When Ta1 V8 Zr3 (space group R3m, no. 160) is calculated with r2SCAN, the volume is 16 Å³/atom.
We ran SevenNet-0 (machine-learned potential) on O6 Pb1 Si1 Ti2 (space group Fm-3m, no. 225) (pressure: 8 GPa) and found that its volume is 12 Å³/atom.
We ran PET-MAD-S 1.6 (machine-learned potential) on Pt3 Ti2 (space group Cmcm, no. 63) (ε_[001] = +2.4%, uniaxial) and found that its volume is 16 Å³/atom.
We ran SevenNet-0 (machine-learned potential) on Bi2 In1 (space group P6/mmm, no. 191) and found that its volume is 31 Å³/atom.
We ran PBEsol on Br1 Cs1 I2 Sn1 (space group Pmmm, no. 47) (starting from the P21/m structure) and found that its volume is 42 Å³/atom.
When ordered Sc2Si0.5Ge0.5S (space group P2/m, no. 10) is calculated with r2SCAN, the volume is 19 Å³/atom.
When O12 Sc6 W1 (space group R-3, no. 148) ((0001) in-plane biaxial strain of +2.4%) is calculated with PBEsol, the volume is 12 Å³/atom. As measured, unstrained O12 Sc6 W1 (R-3) has a volume of 11.66 Å³/atom (diffraction).
We ran PET-MAD-S 1.6 (machine-learned potential) on Nb10Ge7 (space group P-31m) and found that its volume is 17 Å³/atom.
We ran PET-MAD-S 1.6 (machine-learned potential) on ordered Zn0.6Hg0.4S0.8Te0.2 (space group Imm2, no. 44) ((001) in-plane biaxial strain of +0.8%) and found that its volume is 24 Å³/atom.
We ran optB88-vdW on C1 Ru1 (space group Immm, no. 71) and found that its volume is 11 Å³/atom.
We ran PBEsol on In3Ga2As5 (space group C2) (-1.2% biaxial strain in the (100) plane) and found that its volume is 26 Å³/atom.
When O10 S1 Se1 Sn2 (space group C2, no. 5) (pressure: 4.5 GPa) is calculated with SevenNet-0+D3(BJ) (machine-learned potential), the volume is 13 Å³/atom.
We ran mBEEF on C1 Fe2 Ru1 Zn1 (space group P4/mmm, no. 123) (ε_[001] = +1.2%, uniaxial) and found that its volume is 12 Å³/atom.
We ran TM on MgO2 (space group Pa-3) and found that its volume is 9 Å³/atom.
We ran r2SCAN on Mg1 Sc2 Se6 Si1 (space group R-3, no. 148) and found that its volume is 23 Å³/atom.
When cubic LaTiO3 (space group Pm-3m) is calculated with SevenNet-0 (machine-learned potential), the volume is 12 Å³/atom. In experiments on LaTiO3 (Pm-3m), the volume is 12.05 Å³/atom (diffraction).